r2SCAN meta-GGA run on Mn₆FeGaO₂ (Fm-3m, cubic) (remark: doubtful) finished: atomic volume = 13 A^3/atom
rVV10 run on C₆H₁₁NO₅ (P1, triclinic) finished: atomic volume = 8 A^3/atom [experiment: volume = 8.15 Å³/atom (150 K, diffraction)]
PET-OMat-S (machine-learned potential) run on Mn₂Co₂₁B₆ (Fm-3m, cubic) finished: atomic volume = 10 A^3/atom
SOGGA11 run on Mo₃P₂ (P4/mbm, tetragonal) finished: atomic volume = 14 A^3/atom
DFT (PBEsol) run on TiRuNi₃Co₃ (Amm2, orthorhombic) finished: atomic volume = 11 A^3/atom
DFT (PBEsol) run on Ti₅Cu₆Al (Immm, orthorhombic) finished: atomic volume = 14 A^3/atom
PET-OMat-S (machine-learned potential) run on CaWMnP₂ (I-4m2, tetragonal), -2% [100] uniaxial strain finished: atomic volume = 18 A^3/atom
DFT (PBEsol) run on MnFe2Pt2Ni5 (P4mm) finished: atomic volume = 12 A^3/atom
HSE06 hybrid DFT run on CaTiF₅ (C2/c, monoclinic) finished: atomic volume = 15 A^3/atom [experiment: volume = 14.94 Å³/atom (293 K, diffraction)]
EAM (force field) run on Ag₅Cu₃ (Amm2, orthorhombic), -1.6% [010] uniaxial strain finished: atomic volume = 15 A^3/atom
PET-OMat-S (machine-learned potential) run on Ta₂Mo₅ (R-3m, rhombohedral), (10-10)-plane biaxial strain: -1% finished: atomic volume = 16 A^3/atom
r2SCAN meta-GGA run on La4IrSeS2 (P2/m) finished: atomic volume = 27 A^3/atom
r2SCAN meta-GGA run on K₂LiAg₃V₂O₈ (P-4, tetragonal) finished: atomic volume = 15 A^3/atom
DFT (PBEsol) run on CsYS₂ (P6₃/mmc, hexagonal) finished: atomic volume = 28 A^3/atom
r2SCAN meta-GGA run on In2Au4BiSb (Amm2), +0.8% uniaxial strain along [010] finished: atomic volume = 22 A^3/atom
PET-OMat-S+D3(BJ) (machine-learned potential) run on C32H34N2O2S2 (P-1), at 1.5 GPa finished: atomic volume = 8 A^3/atom [experiment: C32H34N2O2S2 (P-1) at ambient pressure: volume = 9.44 Å³/atom (173 K, diffraction)]